DFT results

| crystal | space group | system | lab value | method | remark | result |
|---|---|---|---|---|---|---|
| monoclinic AlGa2N3 | Cc | manganese-for-aluminum substitution, sublattice concentration 1/6 | - | PBEsol | - | total spin magnetic moment of the cell 4 μB; highest spin moment of any atom 3.170 μB |
| tetragonal CoCuIn2 | P4/mmm | - | - | PBEsol+DMFT | - | max. long-lived d moment (PM state) 0.488 μB; largest instantaneous d-electron local moment 1.411 μB |
| hexagonal Pd5Zn(10-10) surface | P-62m | slab thickness = 12.3 Å | - | HSE06 | - | workfunction 4.64 eV |
| Mg2Sn5 | P4/mbm | (100) surface, 15.6 Å film | - | OFR2 | doubtful: it includes the strain energy of another functional's geometry | surface energy per unit area 0.49 J m⁻² |
| monoclinic In3Y | C2/m | neutral yttrium monovacancy (site 2 of 2), 36-atom supercell | - | PBEsol | - | electronic DOS in a window of about ±0.4 eV centered on the Fermi energy 0.446 states/eV per atom |
| cubic GaPu3 | Pm-3m | - | - | LDA | not the ground state | atomic volume 20.7 A^3/atom |
| MgYNiCu | F-43m | - | - | r2SCAN | - | electronic DOS in a window of about ±0.2 eV centered on the Fermi energy 0.660 states/eV per atom; avg. Fermi velocity v_F 5.619 10⁵ m/s |
| rhombohedral Co3Ga3Ge | R-3m | neutral cobalt-on-gallium antisite defect, 28-atom supercell | - | HSE06 | - | electronic DOS in a window of about ±0.4 eV centered on the Fermi energy 0.272 states/eV per atom; electron spin polarization in an energy window around E_F 0.81 %; total spin magnetic moment of the cell 14.2 μB; highest spin moment of any atom 2.192 μB |
| AlF6K2 | - | film, in (10-10) orientation,, around 10 Å in thickness, indices relative to the ordered structure's axes, outermost K exchanged for Rb | - | WC | - | electronic DOS in a window of about ±0.2 eV centered on the Fermi energy 1.528 states/eV per atom |
| tetragonal ordered ScHf0.5Zr2Ti0.5 | P4/mmm | neutral zirconium monovacancy, 32-atom supercell | - | r2SCAN | - | electronic DOS in a window of about ±0.4 eV centered on the Fermi energy 1.380 states/eV per atom |
| Pd2Bi | Cmc21 | (110) surface, 10.1 Å film | - | r2SCAN+SOC | - | electronic DOS in a window of about ±0.2 eV centered on the Fermi energy 0.510 states/eV per atom |
| hexagonal AgBaBi | P6_3/mmc | - | - | HSE06 | - | computed HOMO-LUMO gap 0.000 eV |
| Mn2Ga3 | P4/m | - | - | MACE-MPA-0 (machine-learned potential) | - | bulk modulus B 90 GPa |
| tetragonal AuCuGe2La | I-4m2 | neutral gold-on-lanthanum antisite defect, 25-atom supercell | - | r2SCAN | - | electronic DOS in a window of about ±0.4 eV centered on the Fermi energy 0.312 states/eV per atom |
| MgZnSi2P4 | I-4 | Sn substituting for P, 1 in 16 | - | PBEsol | doubtful | total spin magnetic moment of the cell 0.110 μB; highest spin moment of any atom 0.020 μB |
| chalcopyrite AgGaSe2 | - | iridium-for-silver substitution, sublattice concentration 1/8 | - | mTASK | doubtful: the moment doesn't fit the electron count, so bands are partly filled on this k-mesh | total spin magnetic moment of the cell 1.334 μB; highest spin moment of any atom 0.924 μB |
| Ge2Ru3Ta | - | film, in (101) orientation,, roughly 11 angstroms thick, using the ordered phase's crystallographic axes | - | optB88-vdW | - | electronic DOS in a window of about ±0.2 eV centered on the Fermi energy 0.555 states/eV per atom |
| ZrSe3 | P21/m | B substituting for Se (site 3 of 3), 1 in 24 | - | GFN1-xTB (tight binding) | - | electronic DOS in a window of about ±0.4 eV centered on the Fermi energy 0.279 states/eV per atom |
| orthorhombic ordered Hg0.2Zn0.8Te(100) surface | Imm2 | slab thickness = 8.7 Å | - | LDA | - | IP 5.34 eV |
| tetragonal CeCuOS | P4/nmm | - | volume = 16.06 Å³/atom (diffraction) | PBEsol | - | atomic volume 15.3 A^3/atom |
| CaMnF6 | P312 | - | - | LDA+U | - | highest spin moment of any atom 2.876 μB |
| rhombohedral ordered Mg0.5Zn1.5VO4 | R-3m | - | - | PBEsol | - | magnetization M 0.14 μB/atom |
| orthorhombic ClSSc | Pmmn | nanosheet, 2-layer | - | r2SCAN+D3(BJ) | - | directional harmonic mean hole mass ⟨1/m_h*⟩⁻¹ 0.469 m₀ |
| rhombohedral FrI2K(11-20) surface | R-3m | slab thickness = 13.0 Å | - | HISS | - | E_vac − E_CBM 1.60 eV |
| hexagonal PdScSi | P-6m2 | - | - | r2SCAN+SOC | - | formation energy from the elements -0.98 eV atom⁻¹ |
| cubic ordered V3Sn0.5Ge0.5 | Pm-3 | zinc-for-germanium substitution, sublattice concentration 1/4 | - | r2SCAN | - | substitution energy 1.81 eV |
| cubic MgRhSb | F-43m | - | - | HISS | - | computed energy band gap 0.00 eV |
| orthorhombic Al7NiTi4(001) surface | Immm | slab thickness = 12.0 Å | - | r2SCAN | - | workfunction 4.27 eV |
| ZrIn2Ga | I4/mmm | - | - | PET-OMAD-S (machine-learned potential) | - | stiffness matrix element C44 57.75 GPa; polycrystalline Poisson's ratio ν (Hill average) 0.233; longitudinal wave speed c_L in a polycrystal 4.571 km/s; transverse elastic wave velocity in the polycrystal 2.698 km/s; θ_D from the mean sound velocity 327.1 K |
| PbCd3Se2S2 | Cm | - | - | HSE06 | - | computed energy band gap 2.05 eV |
| AlInSi2S6 | P312 | - | - | r2SCAN+D3(BJ) | - | atomic volume 20.6 A^3/atom |
| MnCuGa | - | (11-20) film, about 8 Å thick, with Ag for the outermost Cu | - | PBEsol | - | electronic DOS in a window of about ±0.2 eV centered on the Fermi energy 0.699 states/eV per atom; electron spin polarization in an energy window around E_F -49.94 %; highest spin moment of any atom 3.171 μB |